DFT results

crystal	space group	case	theory	remark	result	experiment
(100)-oriented orthorhombic BaPd5Ga2 surface	No. 71	film thickness 9.9 Å	SOGGA	-	work function 3.56 eV	-
(110)-oriented orthorhombic cobalt monoboride surface	No. 62	film thickness 6.5 Å	PBEsol	-	electron affinity (EA) 5.22 eV	-
cubic strontium indate	No. 227	-	SOGGA11	-	computed energy band gap 2.65 eV	SrIn2O4 (tunnel structure, Pnma): band gap = 3.6 eV
tetragonal Mg5PdAl	No. 123	In_Mg (14-fold site), 1/20 substitution	r2SCAN	-	substitutional energy 0.05 eV	-
(110)-oriented monoclinic Fe5Pt4Pd surface	No. 10	film thickness 9.2 Å	vdW-DF	-	N(E) within ~0.2 eV of E_F 0.899 states/eV per atom; spin polarisation near the Fermi level -51.65 %; largest on-site spin moment 3.148 Bohr magnetons	-
BaPt4In	F-43m	Sr substituting for Ba, 1 in 4	r2SCAN	-	N(E) within ~0.4 eV of E_F 0.347 states/eV per atom	-
Pd2AuZn3	P4/mmm	-	HSE06	-	ΔH_f -0.56 eV atom⁻¹	-
rhombohedral CaTlTeI	No. 160	atomically thin sheet, N = 2 layers	HSE06	doubtful	electron affinity (EA) 5.26 eV	-
(110)-oriented cubic TiCrIrZn surface	No. 216	film thickness 4.3 Å	vdW-DF-cx+SOC	-	N(E) within ~0.2 eV of E_F 0.832 states/eV per atom; largest on-site spin moment 3.069 Bohr magnetons; magnitude of the largest atomic orbital magnetic moment 0.029 Bohr magnetons	-
ZnCd3Hg4Te8	Cm	-	PBEsol	-	ΔH_f -0.23 eV atom⁻¹	-
orthorhombic Ca2Pd2Ag	No. 71	-	r2SCAN	-	V/N 21.8 A^3/atom	-
(100)-oriented tetragonal NaAcPb2S4 surface	No. 139	film thickness 5.9 Å	HSE06	-	IP 4.78 eV	-
monoclinic Si4SOSe6	No. 8	-	LDA	doubtful: it includes the strain energy of another functional's geometry	E_mix (ref. Si2SSe3 and Si2OSe3, both C2/m) -3.105 meV per atom	-
CuSnO3	R-3	-	PBEsol	-	N(E) within ~0.4 eV of E_F 0.483 states/eV per atom; spin polarisation near the Fermi level -81.84 %; largest on-site spin moment 0.614 Bohr magnetons	-
YHf5N6	C2/m	-	PBEsol	-	computed energy band gap 0.00 eV	-
Mo3Ir	Pm-3n	Au substituting for Mo, 1 in 24	PBEsol	-	substitutional energy 0.97 eV	-
orthorhombic PdGeS3	No. 36	atomically thin sheet, N = 3 layers	r²SCAN+rVV10	doubtful: the cell may not be fully relaxed	IP 5.64 eV	-
(100)-oriented tetragonal YCo2P2 surface	No. 129	film thickness 7.7 Å	PBEsol	-	N(E) within ~0.2 eV of E_F 0.651 states/eV per atom	-
(100)-oriented monoclinic FeNi4 surface	No. 12	film thickness 7.1 Å	PBEsol	-	work function 4.91 eV	FeNi4 (Fm-3m): work function = 5 eV
monoclinic HfMo11Ge4	No. 9	large pair separation	HSE12	doubtful: it includes the strain energy of another functional's geometry	binding energy E_b of the defect pair (negative for attraction) 0.006 eV	-
orthorhombic In3Sn5	No. 47	V_In^{0} (next to 4 In and 8 Sn), 32 atoms per supercell	HSE06	-	N(E) within ~0.4 eV of E_F 0.461 states/eV per atom	-
orthorhombic zinc diphosphide	No. 33	-	r2SCAN	-	V/N 19.7 A^3/atom	ZnP2 (P41212): volume = 19.99 Å³/atom (diffraction)
orthorhombic magnesium tetraboride	No. 62	Sr_Mg, 1/8 substitution	optB86b-vdW	doubtful: it includes the strain energy of another functional's geometry	substitutional energy 0.24 eV	-
AgCu2SbSe4	I-42m	Bi substituting for Sb, 1 in 4	PBEsol	-	N(E) within ~0.4 eV of E_F 0.407 states/eV per atom	-